First-principles data

According to HSE06, Bi substituting for S in a sheet of WSSe (1 in 12) (remark: doubtful: the step to a band edge, which was taken from another method's bands, may not hold here) has a calculated energy of the lowest unoccupied state relative to the highest occupied state of 0.387 eV.
At the PBE level, the (010) facet of orthorhombic TiNbGe2 (space group Cmmm, #65) (9.4-Å-thick slab) shows a DOS within ~0.2 eV of E_F of 0.665 states/eV per atom.
At the HSE06 level, the (11-20) facet of rhombohedral AlBAs2 (space group R3m, #160) (9.3-Å-thick slab) shows a calculated min. direct gap of 1.528 eV.
At the PET-OMAD-S+D3(BJ) (machine-learned potential) level, the point defect Sb_Se[0] in rhombohedral BiSbSeTe2 (space group R3m, #160) (relative to the pure elements, supercell of 35 atoms) shows a formation energy of 0.6 eV.
According to HSE03, the point defect V_Se[0] (site 2 of 3) in a sheet of Bi2Sb2Se3Te3 (simulation box of 20 atoms) (remark: doubtful) has an electron affinity of 4.6 eV.
According to PBEsol, orthorhombic palladium monogermanide (remark: doubtful: it includes the strain energy of another functional's geometry) has a ΔH_f of -0.5 eV/atom.
At the vdW-DF-C09 level, the (001) facet of rutile hafnium dioxide (space group P42/mnm, #136) (9.6-Å-thick slab) (remark: doubtful: it includes the strain energy of another functional's geometry) shows a surface energy γ of 2.1 J m⁻².
According to PBE, the (100) facet of C54-titanium disilicide (5.9-Å-thick slab) has a DOS within ~0.2 eV of E_F of 0.708 states/eV per atom.
According to PBEsol, trigonal TlAlPAs (space group P3m1, #156) has a lattice constant a of 4.121 Å, a c-axis length of 6.764 Å, a crystallographic density D_x of 5.628 g cm⁻³, an avg. NN distance r_NN of 2.449 Å and a mean As–neighbor distance (4 nearest neighbors) of 2.543 Å.
According to r2SCAN+D4, a (110) film of InAs (about 9 Å thick, with Sb for the outermost As) has an ionization potential (IP) of 4.7 eV.
According to PBE, orthorhombic KLaC2O6 (space group Pmn21, #31) (remark: doubtful: it includes the strain energy of another functional's geometry) has a ΔH_f of -2.2 eV/atom.
At the r2SCAN+SOC level, the (110) facet of orthorhombic LaTh3Zn2 (space group Fmm2, #42) (4.8-Å-thick slab) shows a workfunction of 3.1 eV.
According to PBE, Zr4CuHg (space group P4/mmm) has an elastic stiffness constant C33 of 137.1 GPa and an elastic stiffness constant C44 of 59.36 GPa.
At the rev-vdW-DF2 level, the (10-10) facet of hexagonal titanium (space group P6/mmm, #191) (18.5-Å-thick slab) shows a workfunction of 3.6 eV. In experiments on Ti (P63/mmc), the work function is 4.33 eV.
According to r²SCAN, the (001) facet of orthorhombic caesium triiodide (space group Pnma, #62) (15.7-Å-thick slab) has a surface energy γ of 0.1 J m⁻².
At the GFN1-xTB (tight binding) level, In2Al2P3As (space group Cm) shows a frequency of the highest optical mode at Γ in the computed cell of 412.6 cm-1.
At the EAM (force field) level, the (001) surface of Au6Ag (space group C2/m) (19.1 Å film) shows a surface energy γ of 1.3 J m⁻².
According to PBEsol, rhombohedral chromic bromide has a maximum spin magnetic moment on a single atom of 2.768 μ_B. As measured, it has an ordered moment of 2.74 μB (rhombohedral layered, for Cr, 6 K, neutron powder diffraction).
At the PBE level, the point defect Cu_Cd in orthorhombic CdInAlO4 (space group Imma, #74) (1 of 4 replaced) shows a total spin moment m_s of the cell of 0.999 μ_B and a maximum spin magnetic moment on a single atom of 0.582 μ_B.
According to HSE06@PBE, monoclinic GaAl5N6 (space group Cm, #8) has a calculated width of the largest electronic gap close to E_F of 4.887 eV and a calculated energy of the lowest unoccupied state relative to the highest occupied state of 4.887 eV.
At the PBEsol level, the point defect Nb_Ta[0] (site 1 of 2) in orthorhombic TaNbN2 (space group Pmm2, #25) (simulation box of 24 atoms) shows a DOS within ~0.4 eV of E_F of 0.099 states/eV per atom.
At the HSE06@PBE level, the (100) surface of CdSnO3 (space group C2/m) (11.6 Å film) shows an ionization potential (IP) of 8.2 eV.
At the PBE level, the (010) facet of MnP-type palladium monosilicide (6.9-Å-thick slab) shows a DOS within ~0.2 eV of E_F of 0.357 states/eV per atom.
At the r²SCAN level, the (010) facet of orthorhombic NiCu2 (space group Immm, #71) (14.1-Å-thick slab) shows an avg. NN distance r_NN of 2.468 Å, a distance between the top and bottom atomic planes of the slab of 12.31 Å and a separation of the closest pair of atoms of 2.452 Å.